DFT results

Within r²SCAN, LaThN<sub>2</sub>I [No. 11] is found to have a ΔH<sub>f</sub> of -2.0 eV per atom.

Within vdW-DF-cx, Rb4SSe [P4/mmm] (+0.5% biaxial strain in the (001) plane) is found to have a wavenumber of the lowest-lying optical phonon at the Brillouin zone centre (negative if imaginary) of 48.38 1/cm.

LiNbOsPb [No. 216] was studied in rev-vdW-DF2, where its computed lowest direct band-gap energy E<sub>dir</sub> equals 1.216 eV.

Within PBEsol+U, CuBTeSe [No. 9] is found to have an effective mass of electrons of 0.41 m₀.

Within HSE, TiSn<sub>3</sub>O<sub>8</sub> [No. 21] is found to have a computed bandgap energy of 4.4 eV.

Within PET-OMAD-S (machine-learned potential), xenotime-type LuAsO<sub>4</sub> (P = 6 GPa) is found to have a cell volume per atom of 12 Å^3/atom. Experiment gives LuAsO4 (I41/amd) at ambient pressure a volume of 12.53 Å³/atom (diffraction).

Within vdW-DF3-opt2, BaSrCa2Sb2O [I4mm] (remark: without LO-TO splitting) is found to have an ω<sub>max</sub>(Γ) of 294 1/cm.

WPt2 [I4/mmm] was studied in optB86b-vdW (remark: doubtful: the average over energy may be far from the value at the Fermi level itself, and can even change the other way), where its N(E) within ~0.2 eV of E<sub>F</sub> equals 0.585 states/eV per atom.